HfTa3Ge2 (space group #99) by DFT (PBE) => V/N 17.9 Å³/atom
K2MgBeF6 (space group Fm-3m) by DFT (PBE) => V/N 11.7 Å³/atom
LiCoH3 (space group #221), nonmagnetic calculation by DFT (r2SCAN) => V/N 6.4 Å³/atom
Y2Pt5Au (space group #55) by DFT (r2SCAN) => V/N 17.5 Å³/atom
K2CuTaSe4 (space group #70) by r2SCANh => V/N 29.6 Å³/atom; vs measured: volume 28.92 Å³/atom (293 K, diffraction)
LaCuZnAs2 (space group #156) by DFT (r2SCAN) => V/N 21.2 Å³/atom
ZrMn4Ga2Sn (space group #139) by r2SCAN+rVV10 => V/N 16.1 Å³/atom
LiBi3O4Br2 (space group #38) by r2SCAN+rVV10 => V/N 18.8 Å³/atom
FeRh2As (space group I4/mmm) by DFT (r2SCAN) => V/N 13.8 Å³/atom
cubic HfO2, nonmagnetic calculation by r2SCAN+U => V/N 10.8 Å³/atom; vs measured: HfO2 (Fm-3m): volume 11.15 Å³/atom (diffraction)
TeBr2 (space group P21/c) by r2SCAN+rVV10 => V/N 32.5 Å³/atom
TcRhSi2 (space group #225) by DFT (r2SCAN) => V/N 12.7 Å³/atom